First-principles data

Compound & Symmetry & System & Theory & Result & expt. \\
\hline
RhRu$_{5}$ & C2/m & (001) biaxial strain, ε = +2.4% & mBEEF & DOS within ~0.4 eV of E$_{F}$ 0.910 states/eV per atom & - \\
Y3Cu2Pd2Ga4 & Cm & - & DFT-PBEsol & calculated energy gap 0.00 eV & - \\
CoTaGe$_{2}$ & P4/nmm & at the lattice parameters of HfCoGe$_{2}$ & HSEsol & DOS within ~0.2 eV of E$_{F}$ 0.338 states/eV per atom & - \\
InZr$_{2}$ & Cmcm & - & DFT-HSE06 & E$_{f}$ -0.29 eV atom⁻¹ & - \\
HfZr4Hg & P4/mmm & - & PET-OMat-S (machine-learned potential) & compression modulus 90 GPa & - \\
Magnéli phase V$_{8}$O$_{15}$ & - & uniaxial strain ∥ [010]: +2.25% & SevenNet-l3i5 (machine-learned potential) & volume 10.7 Å3/atom & unstrained V8O15 (P-1): volume 9.90 Å³/atom (diffraction) \\
Fe3CoPd2Ni6 & P4mm & +0.5% biaxial strain in the (110) plane & DFT-r2SCAN & magnetic moment 1.35 μB per atom & - \\
AuHf$_{4}$GeC$_{2}$ & P$\bar{6}$m2 & (0001) biaxial strain, ε = +3% & PET-OMat-S (machine-learned potential) & volume 16.9 Å3/atom & - \\